## NaYbSe2 (#166)
r2SCAN+rVV10 results
net magnetization: 0.00 Bohr magnetons per atom
measured: saturation moment per atom 0.1225 μB (single crystal, in a saturating field, along c, 0.47 K, pulsed-field magnetization)

## Mn3Fe13 (#38)
r²SCAN results
net magnetization: 2.29 Bohr magnetons per atom

## FeV2O6 (#12)
r2SCAN+U results
remark: the magnetic order is undecided
net magnetization: 0.00 Bohr magnetons per atom

## NaCu7Zn16Al8S32 (#121)
B3LYP results
net magnetization: 0.00 Bohr magnetons per atom

## La4Pt2Bi (#63)
r²SCAN results
net magnetization: 0.00 Bohr magnetons per atom

## 6H-CaAlSi (P63/mmc)
r²SCAN results
net magnetization: 0.00 Bohr magnetons per atom

## La3Pd4Al4 (#71)
r²SCAN results
net magnetization: 0.00 Bohr magnetons per atom

## Ba16CdMn7I48 (#2)
r2SCAN+U+rVV10 results
remark: the magnetic order is undecided
net magnetization: 0.07 Bohr magnetons per atom

## Fe2VSe4 (#12)
r²SCAN results
net magnetization: 0.00 Bohr magnetons per atom

## Ca3Au5 (#189)
r²SCAN results
net magnetization: 0.00 Bohr magnetons per atom

## Ca4Zr3NbV8O32 (#121)
r²SCAN results
net magnetization: 0.00 Bohr magnetons per atom

## ZnSn7(SCN)8F8 (#8)
r2SCAN+rVV10 results
net magnetization: 0.00 Bohr magnetons per atom

## ZrTi4N (#15)
PBEsol results
net magnetization: 0.00 Bohr magnetons per atom

## NaSc3S4 (#166)
r²SCAN results
net magnetization: 0.00 Bohr magnetons per atom

## Zr2Se2S (#12)
r2SCAN+rVV10 results
net magnetization: 0.00 Bohr magnetons per atom

## Hg8Cd3OsTe8S4 (#8)
r2SCAN+rVV10 results
net magnetization: 0.00 Bohr magnetons per atom

## NaAgGe (Pnma)
r²SCAN results
net magnetization: 0.00 Bohr magnetons per atom

## KLaO2 (R-3m)
r²SCAN results
net magnetization: 0.00 Bohr magnetons per atom

## Na2NiH4 (#139)
PBEsol results
net magnetization: 0.00 Bohr magnetons per atom

## MgMnTiS4 (#74)
r²SCAN results
remark: the magnetic order is undecided
net magnetization: 0.71 Bohr magnetons per atom

## Li4Sr3Si2N6 (#12)
r2SCAN+rVV10 results
net magnetization: 0.00 Bohr magnetons per atom

## CaDyNi4P4 (P4/mmm)
r²SCAN results
remark: 4f moments left out
net magnetization: 0.00 Bohr magnetons per atom

## delafossite CuFeO2 (R-3m)
HSE06 results
net magnetization: 1.25 Bohr magnetons per atom
measured: saturation moment per atom 1.25 μB (delafossite, rhombohedral, powder, in a saturating field, 8 K, pulsed-field magnetization)

## BiHg4S2Cl5 (#4)
r2SCAN+rVV10 results
net magnetization: 0.00 Bohr magnetons per atom